According to DFT-LDA, In4ScAl3N8 (Cm) (remark: doubtful: it includes the strain energy of another functional's geometry) has a formation energy of -0.9 eV per atom. According to PBE+D3(BJ), Sn2S3Se (Cm) (-0.75% biaxial strain in the (100) plane) has a volume of 23 Å³ per atom. According to rVV10, WMo3O12 (No. 6) has a formation energy of -2.1 eV per atom. At the PET-MAD-S 1.6 (machine-learned potential) level, Mg3Zn3S5Se (No. 156) (-2.25% uniaxial strain along [11-20]) shows an energy relative to the unstrained cell of 2.522 meV/atom and a uniaxial stress, positive in tension of -1.686 GPa. At the PBE0@PBE level, zinc-blende GaAs (F-43m) (+6.75% shear strain between [110] and [001]) shows a calculated band gap of 1.0 eV. Experiment gives unstrained GaAs (F-43m) a band gap of 1.43 eV (bulk). According to GGA-PBE, GePdO2 (No. 74) has a volume of 14 Å³ per atom. According to r2SCAN+rVV10, AlB3N2P2 (No. 156) (at 0.5 GPa) has a calculated band gap of 0.0 eV. At the PBE+D3(BJ) level, RbNaO (No. 129) (remark: doubtful: it includes the strain energy of another functional's geometry) shows a formation energy of -0.9 eV per atom. According to DFT-LDA, Al5BN6 (No. 156) has a mean electron effective mass of 0.39 electron masses. At the PBE+D3 level, AuAlCl4 (R-3m) shows a formation energy of -0.6 eV per atom. At the PET-OMat-S (machine-learned potential) level, AgCrS2 (R3m) (-1.5% biaxial strain in the (0001) plane) shows a volume of 18 Å³ per atom. When unstrained AgCrS2 (R3m) is measured, the volume is 17.93 Å³/atom (4 K, diffraction). At the GGA-PBEsol level, Ba3P2As4I4 (No. 156) shows a density of states within about 0.4 eV of the Fermi level of 0.637 states/eV per atom. According to GFN1-xTB (tight binding), InGa2P3 (C222) (remark: without LO-TO splitting) has a highest zone-center phonon frequency of 363 cm⁻¹. At the GGA-PBE level, rutile SnO2 (P42/mnm) shows a volume of 13 Å³ per atom. Experiment gives SnO2 (P42/mnm) a volume of 11.97 Å³/atom (diffraction). According to GGA-PBE, In2GaAlN4 (No. 111) has a calculated band gap of 0.7 eV. According to r²SCAN, V3Co2NiSi3 (No. 156) (+0.8% uniaxial strain along [1-100]) has a volume of 13 Å³ per atom.